Computed values

triclinic C$_{12}$H$_{14}$Cl$_{2}$N$_{2}$O$_{8}$ in P$\bar{1}$ by r2SCAN+rVV10 → computed least direct gap slope with log volume -1.10 eV, hydrostatic bulk modulus 16.5 GPa
orthorhombic CsMgScF$_{6}$ in Imma by r2SCAN → computed least direct gap slope with log volume -1.72 eV, hydrostatic bulk modulus 50.3 GPa
TmWO4Cl in P-1 by r2SCAN (remark: 4f levels left out) → computed least direct gap slope with log volume -1.05 eV, hydrostatic bulk modulus 69.5 GPa
tetragonal AuAl$_{5}$Te$_{8}$ in P$\bar{4}$2m by r2SCAN+rVV10 → computed least direct gap slope with log volume -2.03 eV, hydrostatic bulk modulus 37.2 GPa
monoclinic diarsenic triselenide in C2/m by r2SCAN+rVV10 → computed least direct gap slope with log volume 0.36 eV, hydrostatic bulk modulus 24.0 GPa [lab value: As2Se3 (amorphous): bulk modulus = 14 GPa]
Ba2Sr2Sb3 in C2/m by r2SCAN+rVV10 → computed least direct gap slope with log volume 1.63 eV, hydrostatic bulk modulus 27.7 GPa
triclinic C$_{12}$H$_{10}$O$_{16}$Tb$_{2}$ in P$\bar{1}$ by r2SCAN+rVV10 (remark: 4f levels left out) → computed least direct gap slope with log volume 0.16 eV, hydrostatic bulk modulus 36.9 GPa
monoclinic magnesium wolframate in P2/c by r2SCAN → computed least direct gap slope with log volume -0.97 eV, hydrostatic bulk modulus 125 GPa [lab value: bulk modulus = 160 GPa (wolframite, powder, high-pressure x-ray diffraction)]
C16H15NO2 in P-1 by r2SCAN+rVV10 → computed least direct gap slope with log volume 1.94 eV, hydrostatic bulk modulus 10.0 GPa
triclinic NiAlW$_{2}$O$_{8}$ in P1 by r2SCAN+U → computed least direct gap slope with log volume 1.94 eV, log moment slope with log volume 0.18, hydrostatic bulk modulus 203 GPa
triclinic C$_{26}$H$_{32}$F$_{2}$S$_{2}$ in P$\bar{1}$ by r2SCAN+rVV10 → computed least direct gap slope with log volume 2.20 eV, hydrostatic bulk modulus 10.8 GPa
monoclinic C$_{24}$H$_{30}$CdN$_{4}$O$_{10}$S$_{2}$ in C2 by r2SCAN+rVV10 → computed least direct gap slope with log volume -0.11 eV, hydrostatic bulk modulus 14.9 GPa
monoclinic Cr$_{2}$OSe in P2$_{1}$/m by r2SCAN → computed least direct gap slope with log volume 3.70 eV, log moment slope with log volume 0.26, hydrostatic bulk modulus 82.4 GPa
tetragonal ordered Sn$_{0.8}$Ge$_{0.2}$Se in I4 by r2SCAN+rVV10 → computed least direct gap slope with log volume 4.26 eV, hydrostatic bulk modulus 46.2 GPa
orthorhombic Sr$_{2}$MgBi$_{2}$ in Cmc2$_{1}$ by r2SCAN+rVV10 → computed least direct gap slope with log volume -0.82 eV, hydrostatic bulk modulus 28.6 GPa
orthorhombic CdInBr$_{3}$ in Pnma by r2SCAN+rVV10 → computed least direct gap slope with log volume 3.02 eV, hydrostatic bulk modulus 21.2 GPa
tetragonal Ba$_{2}$CeTa$_{2}$N$_{6}$ in I4/mmm by r2SCAN → computed least direct gap slope with log volume -2.21 eV, hydrostatic bulk modulus 128 GPa
monoclinic K$_{3}$BAs$_{2}$ in C2/c by r2SCAN+rVV10 → computed least direct gap slope with log volume 0.19 eV, hydrostatic bulk modulus 19.7 GPa
triclinic C$_{12}$H$_{14}$N$_{4}$S$_{2}$ in P$\bar{1}$ by r2SCAN+rVV10 → computed least direct gap slope with log volume 1.27 eV, hydrostatic bulk modulus 11.0 GPa
SrMg2Bi2 in P-3m1 by r2SCAN+rVV10 → computed least direct gap slope with log volume -4.36 eV, hydrostatic bulk modulus 38.2 GPa
C14 CrBe$_{2}$ by r2SCAN → computed least direct gap slope with log volume 1.10 eV, log moment slope with log volume 1.30, hydrostatic bulk modulus 123 GPa
trigonal In$_{4}$Sb$_{2}$S$_{9}$ in P$\bar{3}$c1 by r2SCAN → computed least direct gap slope with log volume 0.58 eV, hydrostatic bulk modulus 76.3 GPa
triclinic AgZn$_{2}$WO$_{6}$ in P1 by r2SCAN → computed least direct gap slope with log volume -0.25 eV, log moment slope with log volume 0.47, hydrostatic bulk modulus 68.5 GPa
monoclinic Al(OH)$_{2}$I·2H$_{2}$O in C2/c by r2SCAN+rVV10 → computed least direct gap slope with log volume -1.41 eV, hydrostatic bulk modulus 20.4 GPa